DFT results

According to DFT-LDA, ZrPdSi in P63mc (remark: doubtful: it includes the strain energy of another functional's geometry) has a ΔE relative to Pnma of 145.5 meV per atom.
According to HSE06 hybrid DFT, CdMg<sub>4</sub>S<sub>2</sub>Se<sub>3</sub> in No. 119 has a theoretical band gap E<sub>g</sub> of 3.05 eV.
At the DFT (PBEsol) level, NbWRuCu<sub>5</sub> in No. 25 shows a theoretical band gap E<sub>g</sub> of 0.00 eV.
At the PET-OMat-S (machine-learned potential) level, LaCoAl<sub>6</sub> in No. 123 (lattice fixed to that of LaCoGa<sub>6</sub>) shows a modulus of rigidity (Hill average) of 53.81 GPa, an aggregate Young's modulus Y (VRH) of 133.4 GPa, a stiffness matrix element C11 of 151.9 GPa, a stiffness matrix element C12 of 44.74 GPa, a stiffness matrix element C13 of 56.52 GPa and a stiffness matrix element C33 of 150.6 GPa.
At the HSE06 hybrid DFT level, MoOBrCl<sub>3</sub> in No. 1 shows a theoretical band gap E<sub>g</sub> of 1.73 eV.
At the SevenNet-0 (machine-learned potential) level, CaPdCu in No. 74 shows an enthalpy of formation of -0.52 eV per atom.
As measured, NiWO4 (P2/c) has an ordered moment of 2.25 μB (for Ni, by neutron diffraction, on a single crystal). At the mBJ level, wolframite nickel tungsten oxide shows a largest atomic spin magnetic moment of 1.797 μB.
At the LDA (VWN) level, YRu<sub>3</sub>AlSn in No. 191 (remark: doubtful: it includes the strain energy of another functional's geometry) shows a total energy with respect to the P-6m2-ordered phase of 1.092 meV per atom.
At the PBEsol+DMFT level, molybdenum digermanide in No. 180 (lattice fixed to that of TaGe<sub>2</sub>) shows a highest long-lived on-site d-electron moment in the paramagnetic (PM) phase of 0.119 μB, a max. instantaneous d moment of 1.751 μB and a quasiparticle mass renormalisation of 1.097.
At the DFT (PBEsol) level, Au<sub>4</sub>Ni<sub>2</sub>Li<sub>3</sub> in No. 12 shows a Ni-site bond length averaged over the 12 nearest neighbours of 2.657 angstrom.
According to r2SCAN meta-GGA, MgGa<sub>2</sub>SSe<sub>3</sub> in No. 1 (uniaxial strain ε = -1% along [001]) has a theoretical band gap E<sub>g</sub> of 2.62 eV.
At the DFT (PBEsol) level, CaSnCd<sub>2</sub>O<sub>4</sub> in No. 1 shows an electron band mass of 0.80 m0.
According to SevenNet-0 (machine-learned potential), W<sub>3</sub>GaC<sub>2</sub> in No. 194 (remark: doubtful: it relaxed to a cell whose proportions differ from the given one's by over 8%; without LO-TO splitting) has a maximum zone-center phonon frequency (no LO-TO splitting) of 568 1/cm.
At the WC level, Ba<sub>3</sub>SiSe in No. 74 (remark: doubtful: the gap is so narrow that the bands may be crossed or inverted) shows a theoretical band gap E<sub>g</sub> of 0.12 eV.
In experiments on unstrained CdGa2S2Se2 (phase not stated), the band gap is 2.67 eV (300 K, direct, absorption). According to evGW0@r2SCAN, CdGa2S2Se2 in P1 (on the lattice of MnGa2S2Se2) has a theoretical band gap E<sub>g</sub> of 3.23 eV.
According to rev-vdW-DF2, In<sub>5</sub>Ga<sub>3</sub>Se<sub>8</sub> in No. 156 (uniaxial strain ε = -1% along [11-20]) has a m<sub>h</sub>* (harmonic average over directions) of 0.257 m0, an E<sub>strain</sub> of 0.576 meV per atom and a uniaxial stress σ (positive in tension) of -0.630 GPa.